| crystal | symmetry | case | method | remark | theoretical energy gap [eV] | lab value |
|---|---|---|---|---|---|---|
| AgTiF6 | P-1 | +0.5% (001) biaxial strain | HISS | - | 3.88 | - |
| GaAlIn2S4 | Cm | +1% (010) biaxial strain, out-of-plane dimension fixed | DD-r2SCANH | - | 1.95 | - |
| As3SbSe2Te4 | R3m | - | evGW0@r2SCAN | doubtful | 0.35 | - |
| Na3TeO4Cl | P-43m | - | DD-r2SCANH | - | 6.48 | - |
| NbTaSnO6 | Cm | - | HSEsol | - | 3.05 | - |
| KSeBiS | Cm | - | GW (G₀W₀@r2SCAN) | - | 1.55 | - |
| ZnPbNa2F6 | Fm-3m | - | DD-r2SCANH | - | 7.04 | - |
| ZnCd2BeSe4 | R3m | - | GGA-PBEsol | - | 0.82 | - |
| Al3GaP2N2 | I4/mmm | - | HSE | - | 0.00 | - |
| cubic perovskite CsHgF3 | Pm-3m | -3.6% biaxial strain in the (111) plane | GGA-PBEsol | - | 0.49 | - |
| BaCsBr3 | R-3c | same cell size and shape as CsPbBr3 | HSE | - | 5.76 | - |
| AlBeSiPN2 | Cc | - | DD-r2SCANH | - | 2.62 | - |
| La2NiCuC | P4/mmm | on the lattice of La2NiZnC | r2SCAN+rVV10 | - | 0.00 | - |
| PtHf3Se8 | P-3m1 | - | BEEF-vdW | - | 0.65 | - |
| Sc2CuAgS4 | I-42m | - | HISS | - | 2.94 | - |
| Cs5F4Cl | C2/m | [100], [010] shear strain component = +3.38% | HISS+SOC | - | 7.18 | - |
| InTe | Pnnm | - | HSEsol | - | 0.00 | InTe (I4/mcm): band gap = 0.22 eV (polycrystal, optical absorption) |
| MoTi4C5 | I4/m | - | SCAN | - | 0.00 | - |
| Mg3ZnSeTe3 | Pmm2 | - | HSE | - | 2.49 | - |
| Zn3Cd2Se3Te2 | R3m | +1% (11-20) biaxial strain | WC | - | 0.00 | - |
| Si5CGe4 | R3m | - | r²SCAN | - | 0.00 | - |
| alpha-KrF2 | I4/mmm | pressure: 8 GPa | TM | - | 3.20 | - |
| TiBaO3 | R-3 | - | HSE03 | - | 4.96 | TiBaO3 (perovskite): band gap = 3.4 eV (thermal gap (electron-hole ionisation enthalpy), extrapolated to 0 K) |
| SiC | Cmmm | +0.8% (001) biaxial strain | MS2 | - | 0.00 | unstrained SiC (4H, P63mc): band gap = 3.26 eV (indirect) |
| Ga3AlP2Sb2 | P3m1 | on the lattice of Ga3AlAs2Sb2 | MN12-SX | - | 0.00 | - |
| anatase TiO2 | I41/amd | - | RS-DDH | - | 3.53 | band gap = 3.2 eV (anatase) |
| N | Cmcm | - | HSE06+D3 | - | 9.54 | N2 (Pa-3): optical gap = 8.5 eV (film, 6 K, VUV absorption) |
| PbVO2 | R-3m | uniaxial [1-100] strain of +3% | PBEsol+DMFT | - | 0.00 | - |
| RhNiLa2Ge6 | Amm2 | - | LDA | - | 0.00 | - |
| NiRh5 | P4/mmm | +2% [001] uniaxial strain, lateral dimensions fixed | r2SCAN-L | - | 0.00 | - |
| CdSbO2I | P21/m | - | HSE | - | 2.28 | - |
| Ga8PAs7 | R3m | same cell size and shape as In8PAs7 | PBE0 | - | 0.40 | - |